Rh3Te2 (Cmcm)
functional: GGA-PBEsol
remark: doubtful
unit-cell parameter a: 3.696 Å
observed: a = 3.697, b = 12.446, c = 7.694 Å (diffraction, on the paper's own axes)

MoWCo4 (F-43m), Mn substituting for Co, 25% Mn
functional: GGA-PBEsol
unit-cell parameter a: 6.566 Å
average of the 6 shortest interatomic distances from the doping site: 2.310 Å
relative change in mean atomic volume: 1.679 %